WTa3S2Se6 (space group P3m1) by rVV10 => density ρ 8.014 g/cm^3, ⟨d_NN⟩ 2.575 angstrom, a 3.426 angstrom, cell length c 25.79 angstrom, Ta-site bond length averaged over the 6 nearest neighbours 2.601 angstrom
Hg3Zn3S5Se (space group P3m1) by PBEsol => density ρ 6.303 g/cm^3, ⟨d_NN⟩ 2.387 angstrom, a 3.994 angstrom, cell length c 19.78 angstrom, Hg-site bond length averaged over the 4 nearest neighbours 2.529 angstrom
NiFe (space group Pm-3m) by PBEsol => density ρ 8.604 g/cm^3, ⟨d_NN⟩ 2.431 angstrom, a 2.807 angstrom, Ni-site bond length averaged over the 8 nearest neighbours 2.431 angstrom; vs experiment: NiFe (tetrataenite, P4/mmm): density 8.275 g/cm³ (calculated from cell)
Mg2CuZnO4 (space group R3m) by PBE => density ρ 5.116 g/cm^3, ⟨d_NN⟩ 2.130 angstrom, a 3.029 angstrom, cell length c 29.60 angstrom, Cu-site bond length averaged over the 6 nearest neighbours 2.153 angstrom
PbCd3S4 (space group R3m) by PBE => density ρ 4.928 g/cm^3, ⟨d_NN⟩ 2.604 angstrom, a 4.234 angstrom, cell length c 43.79 angstrom, average first-shell bond length around the S site 2.623 angstrom
SrCaTiO4 (space group I4mm) by PBE => density ρ 4.260 g/cm^3, ⟨d_NN⟩ 2.081 angstrom, a 3.890 angstrom, cell length c 12.34 angstrom, Ti-site bond length averaged over the 6 nearest neighbours 1.964 angstrom
LuGaO3 (space group P3m1), -2.4% biaxial strain in the (0001) plane by PBEsol => density ρ 8.175 g/cm^3, shortest Ga nearest-neighbour distance 1.834 angstrom, longest Ga bond length in the first coordination shell 1.905 angstrom, perpendicular strain ε_⊥ along the (0001) normal 4.590 %; vs experiment: unstrained LuGaO3 (phase not stated): density 8.8 g/cm³
ordered K0.5Li0.5HSe (space group P-4m2) by PBEsol => density ρ 2.633 g/cm^3, ⟨d_NN⟩ 2.010 angstrom, a 5.735 angstrom, cell length c 3.950 angstrom, average first-shell bond length around the Se site 1.488 angstrom
MoCo2Al (space group Fm-3m) by LDA => density ρ 8.377 g/cm^3, ⟨d_NN⟩ 2.493 angstrom, a 5.758 angstrom, Co-site bond length averaged over the 8 nearest neighbours 2.493 angstrom
Ba4Co2P3Cl3 (space group C2/m) by PBEsol => density ρ 4.279 g/cm^3, ⟨d_NN⟩ 2.649 angstrom, a 17.41 angstrom, b-axis lattice constant 4.468 angstrom, cell length c 8.815 angstrom, β angle of the conventional unit cell 101.2 °
Ta3W3C4 (space group P3m1) by PBE => density ρ 15.32 g/cm^3, ⟨d_NN⟩ 2.165 angstrom, a 3.116 angstrom, cell length c 29.46 angstrom, average first-shell bond length around the W site 2.178 angstrom
AlGa5As6 (space group P31m) by PBEsol => density ρ 5.025 g/cm^3, ⟨d_NN⟩ 2.449 angstrom, a 6.917 angstrom, cell length c 6.581 angstrom, Al-site bond length averaged over the 4 nearest neighbours 2.457 angstrom
AlB4As5 (space group R3m) by PBE => density ρ 4.711 g/cm^3, ⟨d_NN⟩ 2.117 angstrom, a 3.512 angstrom, cell length c 44.03 angstrom, average first-shell bond length around the As site 2.125 angstrom
inverse Heusler Mn2CoSi by PBEsol => density ρ 7.581 g/cm^3, ⟨d_NN⟩ 2.410 angstrom, a 5.567 angstrom, Co-site bond length averaged over the 8 nearest neighbours 2.410 angstrom
BiCu2InO4 (space group P2/m) by PBE => density ρ 6.704 g/cm^3, ⟨d_NN⟩ 1.952 angstrom, a 6.186 angstrom, b-axis lattice constant 3.531 angstrom, cell length c 6.209 angstrom, β angle of the conventional unit cell 109.9 °
MgPbGe2N4 (space group Cm) by PBEsol => density ρ 6.505 g/cm^3, ⟨d_NN⟩ 1.926 angstrom, a 9.134 angstrom, b-axis lattice constant 5.604 angstrom, cell length c 5.197 angstrom, β angle of the conventional unit cell 123.8 °
RbMgBi (space group P4/nmm) by r2SCAN => density ρ 4.901 g/cm^3, ⟨d_NN⟩ 3.262 angstrom, a 4.976 angstrom, cell length c 8.723 angstrom, Rb-site bond length averaged over the 9 nearest neighbours 3.869 angstrom
Mg2PCl (space group R3m) by PBE+D3(BJ) => density ρ 1.958 g/cm^3, ⟨d_NN⟩ 2.451 angstrom, a 4.218 angstrom, cell length c 18.99 angstrom, Cl-site bond length averaged over the 3 nearest neighbours 2.612 angstrom
VGeSi (space group I4mm) by PBE => density ρ 6.038 g/cm^3, ⟨d_NN⟩ 2.608 angstrom, a 3.218 angstrom, cell length c 8.057 angstrom, V-site bond length averaged over the 10 nearest neighbours 2.644 angstrom
half-Heusler niobium iron antimonide by PBE => density ρ 8.518 g/cm^3, ⟨d_NN⟩ 2.578 angstrom, a 5.953 angstrom, Nb-site bond length averaged over the 4 nearest neighbours 2.578 angstrom; vs experiment: a = 5.953 Å (polycrystal, X-ray diffraction)
Ba2PbSnH8 (space group P4mm) by PBE+D3(BJ) => density ρ 5.388 g/cm^3, ⟨d_NN⟩ 2.260 angstrom, a 4.259 angstrom, cell length c 10.34 angstrom, average first-shell bond length around the H site 2.357 angstrom
ordered CaZr0.5Ti0.5O3 (space group P4/mmm) by PBE => density ρ 4.048 g/cm^3, ⟨d_NN⟩ 2.141 angstrom, a 5.659 angstrom, cell length c 4.039 angstrom, Ca-site bond length averaged over the 12 nearest neighbours 2.839 angstrom
Sr2SbNbO6 (space group P4/mmm) by PBE => density ρ 5.486 g/cm^3, ⟨d_NN⟩ 2.220 angstrom, a 4.190 angstrom, cell length c 8.380 angstrom, Sb-site bond length averaged over the 6 nearest neighbours 2.144 angstrom
Ta3GeSn2 (space group P3m1) by r2SCAN => density ρ 10.34 g/cm^3, ⟨d_NN⟩ 2.702 angstrom, a 4.452 angstrom, cell length c 7.977 angstrom, Ta-site bond length averaged over the 4 nearest neighbours 2.719 angstrom